Compound, Symmetry, Case, Method, Remark, Result, expt.
(100)-oriented orthorhombic PdSi surface, -, t_film = 5.6 Å, PET-OMAD-S (machine-learned potential), -, surface energy 1.66 J/m2, -
ordered MgGeCSe0.5S0.5, No. 42, -, PBE+D3, -, volume 17.6 Å³/atom, -
α-cristobalite O2Si, No. 92, -, PBEsol, -, lattice constant a 5.046 Å; lattice constant c 7.036 Å; density 2.227 g/cm³; mean distance to the nearest neighbour 1.620 Å; shortest distance between two atoms 1.620 Å, "a = 4.972, c = 6.922 Å (α-cristobalite), density 2.26 g/cm³ (cristobalite, X-ray density, phase in fly ash sintered at 1200 C, X-ray diffraction)"
BaBrCuO2Sr, No. 160, -, LDA, -, lattice constant a 4.100 Å; lattice constant c 28.35 Å; density 4.832 g/cm³; mean distance to the nearest neighbour 2.242 Å; shortest distance between two atoms 1.772 Å, -
S3Se3Sn2Ta, No. 8, "two-dimensional structure, number of layers: 1", PBE+D3(BJ), -, formation energy -0.49 eV/atom, -
ordered W0.5Mo0.5, -, "film with its surfaces parallel to the (001) planes, ~10 Å slab cut parallel to the {211} planes of the cubic parent structure", PBEsol, -, lattice constant a 2.721 Å; lattice constant b 4.454 Å; mean distance to the nearest neighbour 2.587 Å; height between the outermost atoms 8.600 Å, -
CsMoFeP2, I-4m2, -, PBE, -, net magnetic moment 0.55 μB/atom, -
(010)-oriented BeSTeZn surface, No. 8, t_film = 5.8 Å, PBEsol, -, ionization energy 5.74 eV, -
GaBAs2, P3m1, "(11-20) surface, 3.7 Å film", PBE, -, ionization energy 5.35 eV, -
Ba2CaO6W, No. 87, "neutral Ba antisite on the Ca site, 40-atom simulation cell, with respect to the elemental phases", PBE, doubtful: it includes the strain energy of another functional's geometry, formation energy 3.23 eV, -
AgCuAl2, Pmmm, "(110) surface, 8.2 Å film", PBEsol, -, work function 4.45 eV, -
(11-20)-oriented AlTi surface, No. 187, t_film = 4.3 Å, PBEsol, -, mean distance to the nearest neighbour 2.701 Å; distance between the film's outermost nuclei 2.744 Å; shortest distance between two atoms 2.608 Å, -
AlIn2P3, No. 119, -, HSE06@PBE, -, calculated smallest direct gap 2.108 eV, -
(101)-oriented CaCo2Ge2 surface, No. 139, t_film = 7.4 Å, PET-OMat-S (machine-learned potential), -, surface energy 1.34 J/m2, -
(010)-oriented ordered Si0.5Ge0.5 surface, No. 40, 16.6 Å film with H-terminated surfaces, PBEsol, -, calculated band gap 0.70 eV, "Si0.5Ge0.5 (alloy, amorphous): optical gap 1.43 eV (film, hydrogenated a-Si,Ge:H, about 50 at.% Ge, magnetron sputtered, Tauc plot)"
ClTe8Zn9, No. 160, two widely spaced dopants, PBEsol, doubtful, interaction energy of the pair (negative for attraction) 0.131 eV, -
AlC4SiTa6, No. 187, "N-on-C substitution (site 1 of 2), 1 in every 16 substituted", r2SCAN, -, lattice constant a 3.109 Å; lattice constant c 18.62 Å; mean distance from the doped site to its 6 nearest neighbours 2.232 Å; change in volume per atom -0.116 %, -
CoNi3Si8, No. 221, "Bi-on-Si substitution, 1 in every 16 substituted", PBE, -, lattice constant a 5.515 Å; mean distance from the doped site to its 4 nearest neighbours 2.526 Å; change in volume per atom 6.232 %, -
β-AuSe, No. 12, -, PBEsol, -, volume 22.2 Å³/atom, volume 23.02 Å³/atom (diffraction)
ordered PbZr0.5Ti0.5O3, No. 25, "neutral Ti antisite on the Pb site, 30-atom simulation cell, with respect to the elemental phases", r2SCAN, doubtful: it includes the strain energy of another functional's geometry, formation energy -1.42 eV, -
Li3SbTe4, No. 215, "neutral Te antisite on the Sb site, 32-atom simulation cell, with respect to the elemental phases", r2SCAN, doubtful: it includes the strain energy of another functional's geometry, formation energy 1.29 eV, -
ordered AlAs0.5P0.5, No. 11, -, HSE06, doubtful: it includes the strain energy of another functional's geometry, energy of mixing from AlP and AlAs in the R-3m structure 10.81 meV/atom, -
(100)-oriented InPb4Te5 surface, No. 139, t_film = 6.8 Å, PBEsol, -, mean distance to the nearest neighbour 3.015 Å; distance between the film's outermost nuclei 4.487 Å; shortest distance between two atoms 2.925 Å, -
(110)-oriented zinc-blende CdTe surface, -, t_film = 4.7 Å, LAK, -, ionization energy 5.58 eV, ionisation energy 5.8 eV ((110) face)